DFT results

compound, space group, case, functional, theoretical lowest direct bandgap [eV], experiment
ordered Mg₀.₅Zn₀.₅O(110) surface, #123, 10.6 Å film, PBE+D3, 2.764, "Mg0.5Zn0.5O (alloy, P63mc): band gap 4.5 eV (film)"
ordered Hf₀.₂₅Zr₀.₇₅S₂, #164, "two-dimensional crystal, 2 layers", PBE+D3(BJ), 1.013, -
Al₂CTe(112̄0) surface, #160, 9.1 Å film, HSE06, 1.262, -
ordered SnS₀.₅SeTe₀.₅, #6, "two-dimensional crystal, 1 layer", r²SCAN+rVV10, 0.342, -